Cu2InS3 [#43] was studied in r2SCAN+rVV10 (remark: without scattering by electrons; metallic, and in good metals electrons carry most of the heat; the lattice part leaves out scattering by electrons, so may be too high), where its κ_lat along the a axis at room temperature from the phonon Boltzmann equation in r2SCAN equals 10.78 W/mK, its BTE-calculated b-direction phonon thermal conductivity κph at room temperature in r2SCAN equals 9.04 W/mK, its κph ∥ c (300 K, BTE, r2SCAN) equals 10.85 W/mK, its mean κ_lat at room temperature with no phonon–isotope scattering (r2SCAN phonon BTE) equals 10.30 W/mK and its maximum directional lattice thermal conductivity at room temperature from the Boltzmann transport equation with r2SCAN equals 10.85 W/mK. Sb2Te3 [#62] was studied in r2SCAN+rVV10, where its volume equals 34 Å3/atom. Experiment gives Sb2Te3 (R-3m) a volume of 31.97 Å³/atom (302 K, diffraction). NaMgVO4 [#62] was studied in r2SCAN+U, where its elastic shear modulus equals 43 GPa and its E-modulus equals 112 GPa. In2Te2Se [Cc] was studied in AMSET without the carriers' screening of phonons (r2SCAN's bands fitted to HSE06's, with spin-orbit coupling), where its electron mobility at 600 K (AMSET) equals 115 cm² V⁻¹ s⁻¹, its AMSET power factor at 600 K and optimal electron doping equals 5.8 μW/(cm K²), its Seebeck coefficient calculated with AMSET at 600 K and an electron concentration of 10¹⁹ cm⁻³ equals -174 μV K⁻¹, its maximum figure of merit zT under electron doping at 600 K using an assumed lattice thermal conductivity equals 0.21, its AMSET electron mobility along the second-best axis at 600 K equals 105 cm² V⁻¹ s⁻¹ and its inverse electron lifetime due to polar phonons in the impurity-free crystal at 600 K equals 78.4 per ps. Within G0W0 from r2SCAN, LuPd2Si [Pnma] is found to have a G0W0 quasiparticle lifetime of electrons 2 eV above the Fermi level of 8.1 fs, a λ_IMFP of electrons at an energy of 2 eV (G0W0) of 1.9 nm, a λ_IMFP of electrons at an energy of 5 eV (G0W0) of 0.7 nm, a G0W0 hole lifetime at 2 eV of 8.5 fs and an inelastic scattering length of holes at 2 eV in the G0W0 approximation of 1.8 nm. eta-carbide W3Ni3C was studied in r2SCAN meta-GGA, where its net spin moment equals 0.0 Bohr magnetons per atom. Cu2V2O7 [P-1] (temperature: 300, grain: 50, mass of: V, mass: 180.9) was studied in Boltzmann equation in r2SCAN+U, with V's mass set to 180.9, where its mean phonon Γ/ω at room temperature (r2SCAN+U BTE, atomic mass of one species altered) equals 3.19 %, its fraction of κL due to wave-like tunneling at room temperature from the r2SCAN+U Boltzmann transport equation with one element's atomic mass altered equals 18.15 %, its ratio of four-phonon to total scattering for heat-transporting modes at room temperature in an r2SCAN+U BTE calculation with the mass of one atomic species altered equals 16.4 % and its phonon mean free path at 50% cumulative lattice thermal conductivity at room temperature (BTE, r2SCAN+U, one element's mass changed) equals 24.7 nm. chalcopyrite ZnSiAs2 was studied in G0W0 from r2SCAN (with r2SCAN's spin-orbit coupling added), where its calculated Eg,dir − Eg (G0W0+SOC) equals 0.00 eV. ScTe3 [#63] was studied in rev-vdW-DF2, where its volume equals 28 Å3/atom. La3ZnO [Imma] was studied in r2SCAN+rVV10, where its volume equals 25 Å3/atom. Mg3Hg2Se5 [I-4m2] was studied in r2SCAN+rVV10, where its maximum M2 (longitudinal acoustic mode) equals 17.68 10⁻¹⁵ s³/kg, its maximum n⁷p²/(ρv) for Brillouin scattering equals 135 10⁻⁹ m² s/kg, its pressure dependence of the mean index of refraction d⟨n⟩/dP equals -7.95 10⁻³ per GPa and its maximum stress-optic constant C equals 26.78 per TPa. Within isotropic Eliashberg theory in r2SCAN, LaNi3Si2 [#194] is found to have a Tc (isotropic Migdal–Eliashberg) of 1.3 K. Within r2SCAN+U, with HSE06's ε∞, MgCr2O4 [#227] is found to have a highest phonon frequency at Γ with the non-analytical term correction of 741 cm^-1 and a width of the negative-permittivity region between 770 and 1250 cm⁻¹ of 0 cm^-1. Pd4Au3Ga [I4/mmm] was studied in r2SCAN+rVV10, where its net spin moment equals 0.0 Bohr magnetons per atom. Rb2Ce2S5 [#64] was studied in r2SCAN meta-GGA, where its attenuation length at a wavelength of 30.4 nm from time-dependent DFT equals 51.0 nm, its attenuation length at a wavelength of 58.4 nm from time-dependent DFT equals 10.6 nm, its 30.4 nm reflectivity calculated with time-dependent DFT equals 0.72 % and its 58.4 nm reflectivity calculated with time-dependent DFT equals 6.9 %. HoMn6Sn6 [#191] was studied in r2SCAN+DMFT at 600 K with a fixed double counting, where its relative resistivity variation (assumed scattering rate 1/τ → 0.1/τ) equals 1 %, its S²σ (paramagnetic, DMFT, T = 600 K) equals 0.0 μW/(cm K²) and its paramagnetic DMFT electronic thermal conductivity at 600 K equals 6.5 W/mK. Within r2SCAN+D4, Pt3Se4 [#166] is found to have a hyperbolic bandwidth of 0.00 eV, a C* of 0.0, a L* of 80, a CIELAB a* of 0.00, a b* component in CIE L*a*b* color space of 0.0 and a minimum ħω_p over polarizations of 2.41 eV. VAl [#123] was studied in r2SCAN, with independent particles, where its k (film, λ = 248 nm) equals 1.88 and its 248 nm refractive index (RI) of the film equals 1.98. Within r2SCAN meta-GGA, Zr2Al3C4 [#194] is found to have a crystallographic density Dx of 4.79 g cm⁻³, a signed distance to the hull of all other phases (positive above) of -8 meV atom⁻¹, a cohesive energy of the solid of 6.45 eV atom⁻¹ and a DOS at the Fermi level of 0.10 per eV per atom. When Zr2Al3C4 (P63mc) is measured, the density is 4.73 g/cm³ (ceramic). Hf2InN [#194] (temperature: 300) was studied in Boltzmann equation in PBEsol (remark: without scattering by electrons; metallic, and in good metals electrons carry most of the heat; the lattice part leaves out scattering by electrons, so may be too high), where its average lattice thermal conductivity at room temperature from the Boltzmann transport equation (PBEsol) equals 20.37 W/mK, its lattice thermal conductivity along the least conductive direction at room temperature (BTE, PBEsol) equals 10.97 W/mK and its ratio of κph in the most conductive direction to that in the least conductive (300 K, Boltzmann equation, PBEsol) equals 2.29. Within Boltzmann equation in r2SCAN, ilmenite NaNbO3 is found to have a fraction of the phonon thermal conductivity carried by interband tunneling at room temperature (r2SCAN BTE) of 7.00 %, a highest-to-lowest directional ratio of lattice thermal conductivity κl at room temperature obtained by solving the BTE with r2SCAN force constants of 2.11, a lowest principal lattice thermal conductivity at room temperature from the phonon Boltzmann equation with r2SCAN force constants of 2.90 W/mK, a r2SCAN Boltzmann-equation mean phonon linewidth relative to frequency at room temperature of 2.60 %, a mean κ_lat at room temperature obtained by solving the phonon Boltzmann equation with r2SCAN force constants of 5.05 W/mK and a mean phonon thermal conductivity κph at room temperature and 20 nm grain size calculated with the r2SCAN functional of 2.61 W/mK. Ag2CdSnTe3S [#1] was studied in r2SCAN meta-GGA, where its bulk modulus B0 equals 43 GPa. Within r2SCAN+rVV10, La3AlTe6(021) surface [#36] is found to have a surface formation energy of 0.5 J m-2. Sc4Pb2C [#139] was studied in r2SCAN meta-GGA, where its enthalpy of formation equals -0.8 eV atom⁻¹.